Calculated properties

ordered Sc0.4In0.4Ga0.2N (space group R3m) / PET-OMat-S (machine-learned potential) / V/N: 11.8 Å³ per atom
Sr2LaMn2O7 (space group I4mm), spins alternating (100) planes / r2SCAN / V/N: 12.5 Å³ per atom
C2H6N10O2 (space group P-1), under 4 GPa pressure / PET-OMat-S+D3(BJ) (machine-learned potential) / V/N: 7.9 Å³ per atom [lab value: C2H6N10O2 (P-1) at ambient pressure: volume = 8.77 Å³/atom (298 K, diffraction)]
Hf3NbCN2 (space group Imm2), -1% uniaxial strain parallel to [001] / r2SCAN / V/N: 13.1 Å³ per atom